When tetragonal potassium sodium lithium selenide (KNaLi2Se2) in P4mm ((001)-plane biaxial strain: +2%, cell clamped out of plane) is calculated with PBE0@PBE, the calculated electronic band gap is 3.6 eV.
We ran DFT-PBEsol on monoclinic Si2CGe in Cm ([100] axis strained uniaxially by -2.4%) and found that its calculated electronic band gap is 0.0 eV.
When alpha-cristobalite SiO2 in P41212 (+1.2% biaxial strain in the (001) plane) is calculated with DFT-PBE, the calculated electronic band gap is 5.6 eV. As measured, unstrained SiO2 (amorphous, fused silica) has a band gap of 9.0 eV (298 K).
We ran HSE06@PBE on GaAl2PAs2 in P3m1 (-1.5% uniaxial strain along [0001]) and found that its calculated electronic band gap is 2.0 eV.
When BN in P-6m2 is calculated with DFT-PBE, the calculated electronic band gap is 0.0 eV. As measured, BN (hexagonal (α-BN), P63/mmc) has a band gap of 6.0 eV (approximate).
We ran DFT-PBEsol on berlinite (AlPO4) ([11-20] axis strained uniaxially by -3%) and found that its calculated electronic band gap is 5.7 eV. In the lab, unstrained AlPO4 (phase not stated) shows an optical gap of 8.1 eV.
When hexagonal titanium cobalt aluminum nitride (Ti4CoAlN2) in P-6m2 ([0001] axis strained uniaxially by +3%) is calculated with WC, the calculated electronic band gap is 0.0 eV.
When rhombohedral Al2AsSb in R3m (pressurized to 2 GPa) is calculated with GW (G₀W₀@PBEsol), the calculated electronic band gap is 1.3 eV.
When tetragonal tantalum niobium oxide (TaNbO5) in I4mm is calculated with DFT-PBEsol, the calculated electronic band gap is 1.3 eV.
When B20 CoGe in P213 (at 4 GPa) is calculated with WC, the calculated electronic band gap is 0.0 eV. When CoGe (P213) at ambient pressure is measured, the band gap is 0 eV (metallic, no gap).
When rocksalt PbSe in Fm-3m (pressurized to 1.5 GPa) is calculated with GW (G₀W₀@PBE), the calculated electronic band gap is 0.5 eV. As measured, PbSe (halite, Fm-3m) at ambient pressure has a band gap of 0.27 eV.
When a 2D slab of MoSeTe is calculated with DFT-PBEsol, the calculated electronic band gap is 1.4 eV.
When anatase-type ZrO2 in I4_1/amd (uniaxial strain ∥ [001]: -2.25%, transverse dimensions constant) is calculated with GW (G₀W₀@PBEsol), the calculated electronic band gap is 5.7 eV. Experimentally, unstrained ZrO2 (phase not stated) has a band gap of 5.8 eV.
When trigonal titanium oxide (Ti3O) in P312 ((0001)-plane biaxial strain: +2%, cell clamped out of plane) is calculated with DFT-PBEsol, the calculated electronic band gap is 0.0 eV.
When hexagonal HfNbCN in P-6m2 is calculated with DFT-PBEsol, the calculated electronic band gap is 0.0 eV.
When cubic perovskite BaTiO3 is calculated with DFT-HSE06, the calculated electronic band gap is 3.2 eV. Experiment gives it a band gap of 3.41 eV (thermal gap from high-temperature equilibrium conductivity (above 600 C), conductivity minimum vs PO2).
When trigonal strontium cadmium arsenide (SrCd2As2) in P-3m1 (using the SrCd2Sb2 cell parameters) is calculated with DFT-PBE, the calculated electronic band gap is 0.0 eV.
When monoclinic hafnium zirconium oxide (HfZrO4) in Pc (uniaxial strain ∥ [100]: +1%, transverse dimensions constant) is calculated with PBE0@PBE, the calculated electronic band gap is 6.4 eV.
We ran DFT-PBEsol on tetragonal Mn-Ru-Al compound MnRu2Al in I4/mmm (-3% isotropic strain within the (001) plane) and found that its calculated electronic band gap is 0.0 eV.
We ran DFT-PBEsol on WSiO4 in P4/mmm (at 5 GPa) and found that its calculated electronic band gap is 0.0 eV.
We ran DFT-PBE on InAl2Sb3 in P3m1 and found that its calculated electronic band gap is 0.7 eV.
We ran GW (G₀W₀@PBE) on antiperovskite Ca3SbN ([110] axis strained uniaxially by +2%) and found that its calculated electronic band gap is 0.8 eV.
We ran r²SCAN0 on GeTiO4 in Cmmm and found that its calculated electronic band gap is 3.9 eV.
When Bi2O2Se in I4/mmm (+1.5% uniaxial strain along [001]) is calculated with DFT-PBE, the calculated electronic band gap is 0.4 eV.
We ran LAK on SnTiMoSe6 in Cm and found that its calculated electronic band gap is 0.0 eV.
When M'-LuTaO4 is calculated with HSE06@PBE, the calculated electronic band gap is 6.1 eV.
When Sr3HfZr2O9 in P4/mmm (+1% uniaxial strain along [001]) is calculated with DFT-r2SCAN, the calculated electronic band gap is 3.9 eV.
When cubic rubidium bromide (RbBr) in F-43m is calculated with PBE0, the calculated electronic band gap is 5.9 eV. In experiments on RbBr (rocksalt, Fm-3m), the band gap is 7.4 eV.
When tetragonal Ti-Nb-Al compound TiNbAl2 in P4/mmm is calculated with r²SCAN+rVV10, the calculated electronic band gap is 0.0 eV.
When a 2D slab of molybdenum rhenium sulfide (MoReS4) (+0.75% equibiaxial in-plane strain) is calculated with LDA (VWN), the calculated electronic band gap is 0.0 eV.
We ran HSE06@PBE on a 2D slab of tin oxide (SnO) (-0.8% equibiaxial in-plane strain) and found that its calculated electronic band gap is 3.3 eV.
When HfZr4O10 in I4/m (+1% biaxial strain in the (100) plane) is calculated with DFT-HSE06, the calculated electronic band gap is 4.8 eV.